Simulation summary

crystal	space group	system	theory	remark	result	expt.
NiCl$_3$	R-3, No. 148	-	rev-vdW-DF2	-	volume 20.4 Å^3/atom	-
rhombohedral Al$_4$C$_3$	-	sheared by +3.6% between the [1-100] and [11-20] axes	mBJ	-	hole conductivity effective mass (directional harmonic mean) 0.745 m₀	-
Co$_2$Pt	Cmcm, No. 63	up-up-down-down magnetic structure	LDA	-	largest on-site spin moment 1.391 μ_B; relative energy vs. the run started with all spins parallel 148.8 meV per Co atom	-
AgInSe$_2$	R-3m, No. 166	-	HSE06	doubtful	calculated E$_g$^dir 0.368 eV	AgInSe2 (chalcopyrite, I-42d): band gap = 1.24 eV
VAg3	I4/mmm	-	MACE-MPA-0 (machine-learned potential)	not the ground state	polycrystalline shear modulus in the Voigt-Reuss-Hill approximation 32.19 GPa; E$_{Hill}$ 85.87 GPa; elastic tensor component C$_{11}$ 110.8 GPa; elastic tensor component C$_{12}$ 76.45 GPa; elastic tensor component C$_{13}$ 73.32 GPa; elastic tensor component C$_{33}$ 107.1 GPa	-
Ag$_2$ZnSiSSe$_3$	Cm, No. 8	-	r2SCAN	doubtful	hole conductivity effective mass (directional harmonic mean) 0.575 m₀	-
CH$_8$N$_4$O$_4$Se	P-1, No. 2	lattice parameters set to CH$_8$N$_4$O$_4$S values	PBEsol+D3(BJ)	-	calculated E$_{gap}$ 4.24 eV	-
MoTeSe	Pmn2$_1$, No. 31	-	LDA	without LO-TO splitting	highest optical phonon frequency at Γ 250 cm-1	-
LiSeAsS	Cm, No. 8	(100)-plane biaxial strain: -0.5%	r2SCAN	doubtful	hole conductivity effective mass (directional harmonic mean) 0.098 m₀	-
Na$_2$MgHgF$_6$	R3, No. 146	R3 ordering, 77% unlike pairs	r2SCAN	-	electron effective mass m* 0.72 m₀	-
Fe$_3$SnS$_2$	P6$_3$/mmc, No. 194	-	LDA	without LO-TO splitting	highest optical phonon frequency at Γ 396 cm-1	-
CrFe$_4$Ni$_3$	C2, No. 5	-	PET-OMat-S (machine-learned potential)	-	formation energy 0.03 eV atom⁻¹	-
K$_2$N$_2$Cl	C2/m, No. 12	ε_[100] = +0.75%, uniaxial	PET-OMAD-S (machine-learned potential)	-	energy difference ΔE with respect to the unstrained lattice 0.080 meV atom⁻¹; longitudinal stress in uniaxial tension (+) or compression (−) 0.147 GPa	-
GaBN$_2$	P-6m2, No. 187	under 3 GPa pressure	DSH	-	calculated E$_{gap}$ 3.20 eV	-
CdLa2MnO6	R3	R3 order with 57% unlike pairs	mBEEF	-	largest on-site spin moment 2.812 μ_B	-
Cr2Fe	Cmcm	-	r2SCAN	-	D(E) averaged from about 0.2 eV below to about 0.2 eV above E$_F$ 0.802 states/eV per atom; spin polarisation in the vicinity of the Fermi level 29.63 %; largest on-site spin moment 2.438 μ_B; total energy with respect to the Fmmm structure 53.77 meV atom⁻¹	-
RbMgInTe2	Cmme	-	vdW-DF3-opt2	-	D(E) averaged from about 0.2 eV below to about 0.2 eV above E$_F$ 0.219 states/eV per atom	-
α-MoO$_3$	Pnma, No. 62	under biaxial strain of +2.4% in the (010) plane, other dimensions fixed	HSE06	-	calculated E$_g$^dir 4.472 eV	MoO3 (orthorhombic alpha-MoO3, Pnma): smallest direct gap = 3.2 eV (nanostructure, diffuse reflectance spectroscopy)
ScMnPd$_2$	P4/mmm, No. 123	-	LDA	-	formation energy -0.51 eV atom⁻¹	-
Ba$_2$MgS$_2$Br$_2$	I4/mmm, No. 139	(001)-plane biaxial strain: +3.6%	PBEsol	-	volume 29.9 Å^3/atom	-
Sn$_4$TiS$_4$Se$_6$	P3m1, No. 156	-	HSE06+D3	-	volume 24.6 Å^3/atom	-
Ga2Se3S2	Cm	-	PBEsol	-	Debye temperature from elastic constants 264.5 K	-
CaTl2As2	P63/mmc	-	PET-OMat-S (machine-learned potential)	-	polycrystalline shear modulus in the Voigt-Reuss-Hill approximation 19.24 GPa; E$_{Hill}$ 48.84 GPa; elastic tensor component C$_{11}$ 65.59 GPa; elastic tensor component C$_{12}$ 18.34 GPa; elastic tensor component C$_{13}$ 22.45 GPa; elastic tensor component C$_{33}$ 59.94 GPa	-
Si	-	-	LC-ωPBE	-	calculated E$_{gap}$ 5.56 eV	band gap = 1.11 eV (cubic)
C2P2O6S2	C2/c	at 6 GPa	rVV10	without LO-TO splitting	highest optical phonon frequency at Γ 1537 cm-1	-
NiCo6Al	P4/mmm	-	MACE-MPA-0 (machine-learned potential)	-	formation energy -0.10 eV atom⁻¹	-
In3Ga2P5	R-3m	on the lattice of In3Al2P5	PBEsol	-	D(E) averaged from about 0.2 eV below to about 0.2 eV above E$_F$ 0.471 states/eV per atom	-
BaWO$_3$	Pm-3m, No. 221	lattice parameters set to SrWO$_3$ values	PBEsol	-	D(E) averaged from about 0.4 eV below to about 0.4 eV above E$_F$ 0.312 states/eV per atom	-
TaTiNbMo$_3$	Cm, No. 8	-	PBEsol	-	D(E) averaged from about 0.4 eV below to about 0.4 eV above E$_F$ 0.957 states/eV per atom; total-energy difference E − E(ordered P2/m) -0.071 meV atom⁻¹	-
Fe$_3$PtNi$_4$	Pmmm, No. 47	ε_[100] = +1%, uniaxial	EAM (force field)	-	volume 11.3 Å^3/atom	-
Al$_2$Zr$_2$Se$_3$S$_3$	Pm, No. 6	lattice parameters set to Sc$_2$Zr$_2$Se$_3$S$_3$ values	r²SCAN+SOC	-	D(E) averaged from about 0.2 eV below to about 0.2 eV above E$_F$ 0.344 states/eV per atom	-
V2Cu5Pd	P-4m2	-	PBEsol	-	reflectance R at λ = 589 nm 53.04 %; refractive index at 589 nm 4.116; refractive index at 193 nm 1.657; 193 nm extinction coefficient 1.921	-